AM05 run on hexagonal KSrCO3F (space group P-6m2, No. 187), -3% (0001) biaxial strain finished: volume = 15.5 Å³/atom [observed: unstrained KSrCO3F (P-6m2): volume = 16.07 Å³/atom (293 K, diffraction)]
DFT (PBEsol) run on tetragonal AgCd2InS4 (space group I-42m, No. 121) finished: volume = 24.3 Å³/atom